Co3O4 (Fd-3m)
functional: DFT-PBEsol
largest on-site spin moment: 2.007 Bohr magnetons
expt.: ordered moment 3.25 μB (for Co, 4.2 K, Co2+ site)

CdCr2Se4 spinel, +2% uniaxial strain along [111]
functional: RPBE
largest on-site spin moment: 2.855 Bohr magnetons

MnPS3 (C2/m), +3.6% shear strain between [010] and [100]
functional: DFT-PBE
largest on-site spin moment: 4.128 Bohr magnetons
expt.: unstrained MnPS3 (C2/m): ordered moment 4.43 μB (for Mn, by neutron diffraction)

niobium vanadium nickel phosphide (NbV4Ni4P4) (I4/m)
functional: DFT-PBE
largest on-site spin moment: 0.000 Bohr magnetons

barium lanthanum nickel oxide (BaLa3Ni2O8) (Amm2)
functional: DFT-r2SCAN
largest on-site spin moment: 1.460 Bohr magnetons

VAl3O6 (R3), -3% biaxial strain in the (0001) plane
functional: DFT-PBEsol
largest on-site spin moment: 1.806 Bohr magnetons

intermetallic SrNi2Bi2 (P2_1/m)
functional: DFT-PBE
largest on-site spin moment: 0.000 Bohr magnetons

Li3V2SbO6 (C2/m)
functional: DFT-r2SCAN
largest on-site spin moment: 2.520 Bohr magnetons

silver bismuth vanadium oxide (AgBiVO4) (P4_322)
functional: PBE+U
largest on-site spin moment: 1.010 Bohr magnetons

Mn2AlF9 (C2/c)
functional: PBE+U
largest on-site spin moment: 3.870 Bohr magnetons

Mn3Al4O6F6 (I-43m)
functional: PBE+U
largest on-site spin moment: 4.620 Bohr magnetons

cubic perovskite KNiF3 (Pm-3m)
functional: DFT-PBEsol
largest on-site spin moment: 1.565 Bohr magnetons
expt.: ordered moment 2.2 μB (perovskite, for Ni)